formula & symmetry & system & functional & remark & result & expt. \\
\hline
NaLaCrO$_{4}$ & P4/nmm & - & DFT (r2SCAN) & - & net magnetic moment 0.3 μB/atom & - \\
TiNb$_{5}$CN$_{5}$ & P3m1 & at 8 GPa & DFT (r2SCAN) & - & volume 10 Å³/atom & - \\
ZrWSe$_{4}$ & Pc & - & DFT (r2SCAN) & - & lattice constant a 6.410 Å; lattice constant b 6.381 Å; lattice constant c 6.711 Å; density 7.273 g/cm³; mean distance to the nearest neighbour 2.562 Å; β of the conventional cell 100.6 ° & - \\
Ti$_{2}$RhCu & P4/mmm & - & optB86b-vdW & doubtful: it includes the strain energy of another functional's geometry & formation energy -0.4 eV/atom & - \\
1T-germanium disulphide & - & - & DFT (r2SCAN) & - & calculated smallest direct gap 1.493 eV & - \\
GeS & - & sheet, -1.5% uniaxial strain along a shortest lattice vector & WC & - & calculated band gap 1.7 eV & - \\
Ni$_{2}$PBr & P$\bar{4}$m2 & - & PET-OMat-S (machine-learned potential) & - & formation energy -0.1 eV/atom & - \\
wurtzite AlAs & P63mc & - & TPSS & - & volume 23 Å³/atom & AlAs (F-43m): volume 22.67 Å³/atom (diffraction) \\